Computed values

With PET-OMAD-S (machine-learned potential), we obtain for AuSn in Pnma an E_f of -0.18 eV atom⁻¹. Experimentally, AuSn (hexagonal, P63/mmc) has a formation enthalpy of -30.5 kJ/mol (298 K).
With r²SCAN-L, we obtain for Au3Cu2 in P-3m1 a near-Fermi-level density of states (DOS, window half-width ≈ 0.4 eV) of 0.316 states/eV per atom.
Calculations on Zn at the Si position (ZnSi) in Ir3Si in I4/mcm (1 in every 8 substituted) with DFT-HSE06 (remark: doubtful: it includes the strain energy of another functional's geometry) yield a substitution energy E_sub of 2.39 eV.
With HISS, we obtain for a slab model of the (010) surface of MoRuNi (approximately 8 Å thick, indexed in the unit cell of the ordered structure) a work function φ of 4.82 eV.
Calculations on Ge5Se6 in C2/m with DFT-PBEsol yield a volume of 21.8 Å3/atom.
Calculations on GeSi5(001) in P21/m (slab thickness 9.5 Å, H-passivated) with DFT-HSE06 yield a distance between the slab's top and bottom atomic planes, not counting H of 7.090 Å and a shortest distance between non-H atoms of 2.341 Å.
With BEEF-vdW, we obtain for As substituting for Sn (4-fold site) in La2Rh4GaSn3 in C222 (1 in 9) (remark: doubtful: it includes the strain energy of another functional's geometry) a substitution energy E_sub of -0.77 eV.
Calculations on Y2GeMoO8 in I-4 with DFT-PBEsol yield a static k value of 17.3.
Calculations on As at the Sn position (AsSn) in Ca6Sn2NF in I4/mmm (1 in every 6 substituted) with DFT-r2SCAN yield a lattice constant a of 6.876 Å, a unit cell dimension c of 9.754 Å, an average nearest-neighbor distance at the 12-coordinate dopant site of 3.444 Å and a volume change per atom of -1.432 %.
With EV93, we obtain for an ultrathin sheet of boron monoselenide in P-3m1 (1-layer) a theoretical band gap E_g of 3.12 eV.
With DFT-r2SCAN, we obtain for CrPd8(110) in I4/mmm (11.6 Å thick film) (remark: not the ground state) a magnetic moment of 0.28 μB/atom.
With TM, we obtain for the (11-20) surface of In5NP3As in R3m (6.1 Å film) an electron affinity χ of 4.32 eV.
With DFT-HSE06, we obtain for LaIrSbO(101) in P4/nmm (7.6 Å thick film) a work function φ of 3.68 eV.
With DFT-HSE06, we obtain for Sn substituting for Al (site 1 of 2) in ScAlN2 in P3m1 (1 in 8) (remark: doubtful) a total magnetization of the cell of 0.500 μ_B and a highest spin moment of any atom of 0.067 μ_B.
Calculations on In substituting for Sn in MgMnSn in P4/nmm (1 in 8) with DFT-PBEsol yield a near-Fermi-level density of states (DOS, window half-width ≈ 0.4 eV) of 0.659 states/eV per atom, a spin polarisation near the Fermi level of -23.65 %, a total magnetization of the cell of 19.03 μ_B and a highest spin moment of any atom of 2.586 μ_B.
With HISS, we obtain for MgHfCuZn(110) in F-43m (4.5 Å thick film) (remark: doubtful: it includes the strain energy of another functional's geometry) a surface energy γ of 1.36 J m-2.
With HSEsol, we obtain for MoRh3Zn2(110) in P4/mmm (8.0 Å thick film) a theoretical band gap E_g of 0.00 eV.
With DFT-HSE06, we obtain for a slab model of the (100) surface of Ba2MgF6 (approximately 8 Å thick, indexed in the unit cell of the ordered structure) a theoretical band gap E_g of 7.63 eV.
Calculations on Ti3Ru3Ni2Al2(010) in Amm2 (6.2 Å thick film) with DFT-PBEsol yield a work function φ of 4.59 eV.
Calculations on ordered Cd0.2Hg0.8Te in I-4m2 with DFT-PBEsol yield a Voigt–Reuss–Hill shear modulus of 13.73 GPa, an isotropic Young's modulus in the Voigt–Reuss–Hill (VRH) scheme of 37.16 GPa, a C11 of 65.46 GPa, a C12 of 25.09 GPa, a C13 of 36.68 GPa and a C33 of 51.16 GPa. In the lab, Cd0.2Hg0.8Te (alloy, F-43m) shows a Young's modulus of 48.1 GPa (single crystal, (111) face, Bridgman-grown).
Calculations on BaRuAs in P4/nmm with r²SCAN+SOC yield a near-Fermi-level density of states (DOS, window half-width ≈ 0.4 eV) of 0.615 states/eV per atom.
Calculations on a neutral H interstitial (H(i)) in ScAgGa in P31m (27 atoms per supercell) with DFT-r2SCAN yield a largest displacement of a host atom of 0.260 Å.
Calculations on HfTiAuCu(110) in P4mm (9.3 Å thick film) with DFT (LDA) yield a near-Fermi-level density of states (DOS, window half-width ≈ 0.2 eV) of 0.752 states/eV per atom.
Calculations on In at the Ga position (InGa) in La2Cu2Ga in P4/mbm (1 in every 6 substituted) with DFT-HSE06 yield a near-Fermi-level density of states (DOS, window half-width ≈ 0.4 eV) of 0.592 states/eV per atom.
With DFT-PBEsol, we obtain for ZrMn6Ge6(10-11) in P6/mmm (3.8 Å thick film) a near-Fermi-level density of states (DOS, window half-width ≈ 0.2 eV) of 0.839 states/eV per atom, a spin polarisation near the Fermi level of -13.49 % and a highest spin moment of any atom of 2.780 μ_B.
With optB88-vdW, we obtain for lead metastannate in I4/mcm a theoretical band gap E_g of 1.17 eV. In the lab, PbSnO3 (Fd-3m) shows a band gap of 2.8 eV (powder, UV-vis diffuse reflectance).
With DFT-r2SCAN, we obtain for SrMg2Rh2 in I4/mmm an E_f of -0.31 eV atom⁻¹.
With DFT-HSE06, we obtain for Ta at the Hf position (TaHf) (6-fold site) in HfGeSiN4 in Cm (1 in every 4 substituted) a theoretical widest DOS gap near the Fermi level E_F of 2.430 eV and a theoretical energy separation between the highest filled and lowest empty states of 0.000 eV.
With r²SCAN+rVV10, we obtain for Ge at the As position (GeAs) (site 1 of 2) in Rb2As2SSe3 in P1 (1 in every 8 substituted) a total magnetization of the cell of 1 μ_B and a highest spin moment of any atom of 0.181 μ_B.
Calculations on neutral interstitial S (S(i)) in Mg3CdZn4S8 in Cm (32-atom cell, chemical potentials of the pure elements) with DFT-PBEsol yield an energy of formation of 1.48 eV.
Calculations on MgTi2Sn in P4/mmm with DFT-HSE06 yield a near-Fermi-level density of states (DOS, window half-width ≈ 0.4 eV) of 0.649 states/eV per atom.
Calculations on BaSb2AlGaO7 in R3 with DFT-HSE06 yield a theoretical band gap E_g of 4.46 eV.